Simulation summary

With GFN1-xTB (tight binding), we obtain for a neutral vacant W site (Va_{W}) in WZrS4 (No. 187) (24-atom cell) (remark: doubtful: it relaxed to a cell whose proportions differ from the given one's by over 8%) a density of electronic states g(E) within roughly 0.4 eV on either side of the Fermi level of 0.535 states/eV per atom.

Calculations on 1T-germanium diiodide with rev-vdW-DF2 yield a calculated lowest direct bandgap of 1.885 eV. In experiments on GeI2 (P-3m1), the band gap is 2.59 eV (optical measurement).

With Tersoff (force field), we obtain for the zinc blende gallium arsenide(110) surface (18.3 Å film) a surface formation energy of 0.92 J/m2. Experiment gives it a surface energy of 0.87 J/m² ((110) face, fracture energy, fracture experiments).

With LDA, we obtain for Ni (Fm-3m) a density of electronic states g(E) within roughly 0.2 eV on either side of the Fermi level of 1.650 states/eV per atom, an average Fermi velocity of 2.893 10⁵ m/s, a spin polarisation in the vicinity of the Fermi level of -79.64 % and a maximum local spin moment of 0.622 μ_B. Experimentally, it has an ordered moment of 0.62 μB (for Ni, neutron scattering).

Calculations on Bi4Sb3AsSe6Te6 (No. 6) with PET-OMat-S+D3(BJ) (machine-learned potential) yield a formation energy per atom of -0.25 eV/atom.

Calculations on KAgIn2Se2 (P-3m1) with SevenNet-0 (machine-learned potential) yield a min. optical phonon freq. at Γ (imag. as negative) of 42.07 cm^-1.

Calculations on YAlO3 (yttrium orthoaluminate) (No. 155) with LDA (remark: doubtful) yield an orientationally averaged effective hole mass (harmonic average) of 1.672 m0.

Calculations on a neutral vacant Ga site (Va_{Ga}) in Ga2AlPAs2 (No. 119) (under +2% of biaxial strain in the (001) plane (on the ordered crystal's own axes), 30-atom cell) with RPBE (remark: doubtful: the moment doesn't fit the electron count, so bands are partly filled on this k-mesh) yield a total spin moment per cell of 1.196 μ_B and a maximum local spin moment of 0.114 μ_B.